According to CHGNet 0.3.0 (machine-learned potential), B1 ferrous oxide (started as R-3m) has a mean atomic volume of 10.6 Å^3/atom. Measurements on it find a volume of 10.12 Å³/atom (298 K, diffraction). At the PET-OMAD-S (machine-learned potential) level, NbScN2O [#65] shows a mean atomic volume of 16.1 Å^3/atom.